DFT results

Q: What does r2SCAN give for rock-salt NaCl (Fm-3m) (+2.25% biaxial strain in the (110) plane, other dimensions held)?
A: The electron band mass is 0.41 m_e.

Task: estimate the N12 result for Hf2CN (C2/m).
Answer: reflectance (589 nm) 35.35 %, real refractive index (589 nm) 1.238, k (589 nm) 1.628, real refractive index (193 nm) 2.505 and k (193 nm) 1.987

Q: What does rSCAN give for rhombohedral C2 K2 Mg1 O6 (R-3m, rhombohedral)?
A: The formation energy per atom is -2.1 eV atom⁻¹.

Task: estimate the PBEsol result for Ba2SrScO6 (Fm-3m) (at 2 GPa).
Answer: electronic DOS in a window of about ±0.2 eV centered on the Fermi energy 1.480 states/eV per atom

Q: What does r²SCAN+D3(BJ) give for GaS (R-3m) (-2% biaxial strain in the (10-10) plane)?
A: The electron band mass is 0.48 m_e.

Task: estimate the r2SCAN result for Zr8W (I4/mmm) (+1% biaxial strain in the (001) plane).
Answer: V/N 22 Å^3/atom

Task: estimate the PBEsol result for tetragonal Hf1 Rh4 Si1 Zn2 (P4/mmm, tetragonal).
Answer: formation energy per atom -0.8 eV atom⁻¹

In experiments on C10H10Br2O2 (Cc) at ambient pressure, the volume is 11.84 Å³/atom (295 K, diffraction).
Task: estimate the LDA result for C10H10Br2O2 (Cc) (at 2 GPa).
Answer: V/N 9 Å^3/atom